HSEsol run on Na2CaV4O12 in No. 125 finished: calculated band gap = 4.29 eV; vs expt.: optical gap 2.92 eV (at an unstated temperature, on a polycrystal)
DFT-PBE run on TiSnSSe3 in No. 6, atomically thin sheet, 3-layer finished: density of states within about 0.2 eV of the Fermi level = 0.224 states/eV per atom
r2SCAN+D3(BJ) run on tetragonal BiOI in P4/nmm, sheet, 1 layer finished: ionization energy = 6.57 eV
DFT (LDA) run on Pt2SSe3 in No. 8, atomically thin sheet, 2-layer (remark: doubtful) finished: ionization energy = 5.62 eV
rev-vdW-DF2 run on Hf3TiS8 in No. 10, atomically thin sheet, 2-layer finished: electron affinity = 5.69 eV
DFT-PBE run on Ru2FePb in No. 225 (remark: doubtful: it includes the strain energy of another functional's geometry) finished: formation energy = 0.45 eV/atom
LAK run on MgTe in P63mc, (10-10) surface, 11.8 Å film finished: electron affinity = 3.26 eV
DFT (LDA) run on BiSb3S3Te3 in No. 8 finished: calculated widest gap near the Fermi level = 0.246 eV, calculated gap between filled and empty levels = 0.246 eV
PW91 run on Cu3Sn, (0001)-cut slab, slab thickness of about 9 Å finished: density of states within about 0.2 eV of the Fermi level = 0.282 states/eV per atom
DFT-PBEsol run on Be3ZnO4 in I-42m, neutral Zn vacancy, under +0.5% of biaxial strain in the (001) plane, 40-atom cell finished: net spin moment of the cell = 2 μB, largest spin moment on one atom = 0.272 μB
DFT (LDA) run on K5CuSb2 in R-3m, S substituting for Sb, under +1.2% of biaxial strain in the (0001) plane (on the ordered crystal's own axes), 1 in 8 (remark: doubtful: it includes the strain energy of another functional's geometry) finished: substitution energy = -0.62 eV
DFT-PBE run on MnP-type ZrTe(001) in No. 62, 7.0 Å thick finished: density of states within about 0.2 eV of the Fermi level = 0.876 states/eV per atom
DFT-r2SCAN run on GaSe, point defect Ga_{Se}× in a sheet, 36-atom simulation cell finished: calculated widest gap near the Fermi level = 1.010 eV, calculated gap between filled and empty levels = 0.000 eV
r2SCAN+rVV10 run on Ba2Mg4Pb3Sb in No. 115 finished: calculated band gap = 0.00 eV
DFT-PBEsol run on rutile HfO2, point defect C_{O}, 1-in-16 replacement (remark: doubtful) finished: largest spin moment on one atom = 0.457 μB
PBE+D3(BJ) run on CdZnCl4 in No. 12, atomically thin sheet, 2-layer finished: ionization energy = 7.82 eV